Calculated properties

WHf3Ge3Si5 in P2 by PET-OMAD-S (machine-learned potential) -> formation energy per atom -0.46 eV per atom
In2SrP2 in P63/mmc by RPBE -> formation energy per atom -0.64 eV per atom
Ni4Pt2RuCo in Pmmm by LDA -> formation energy per atom 0.02 eV per atom
Fe5Mn3 in Im-3m by PBE -> formation energy per atom 0.08 eV per atom
PtFe5Mn2B4 in Pm by LDA -> formation energy per atom -0.35 eV per atom
VZrHfN3 in P-3m1 by PBE -> formation energy per atom -1.40 eV per atom
Al3Cu3Ir2 in P-6m2 by LDA -> formation energy per atom -0.33 eV per atom
Nb2SnBaO6 in P4/mmm by MACE-MPA-0 (machine-learned potential) -> formation energy per atom -2.45 eV per atom
FeLiO2 in R3m by PBEsol (remark: not the ground state; doubtful: it includes the strain energy of another functional's geometry) -> formation energy per atom -1.48 eV per atom [measured: FeLiO2 (alloy, Fm-3m): formation enthalpy = -750.7 kJ/mol (solution calorimetry)]
RuWTa in Amm2 by MACE-MPA-0 (machine-learned potential) -> formation energy per atom -0.05 eV per atom
Sn3GeSi2N8 in Pm by RPBE (remark: doubtful: it includes the strain energy of another functional's geometry) -> formation energy per atom 0.02 eV per atom
RhCu3Al8 in C2 by r2SCAN (remark: doubtful: it includes the strain energy of another functional's geometry) -> formation energy per atom -0.30 eV per atom
Nb2ZrN3 in Immm by WC (remark: doubtful: it includes the strain energy of another functional's geometry) -> formation energy per atom -1.64 eV per atom
AlLaO3 in R-3 by SevenNet-0 (machine-learned potential) -> formation energy per atom -3.10 eV per atom [measured: La2Al2O6 (R-3c): formation enthalpy = -3588 kJ/mol (298 K)]
SnSi2O6 in C2 by SevenNet-l3i5+D3(BJ) (machine-learned potential) -> formation energy per atom -2.33 eV per atom
Nb3HfN4 in R-3m by PET-OMAD-S (machine-learned potential) -> formation energy per atom -1.37 eV per atom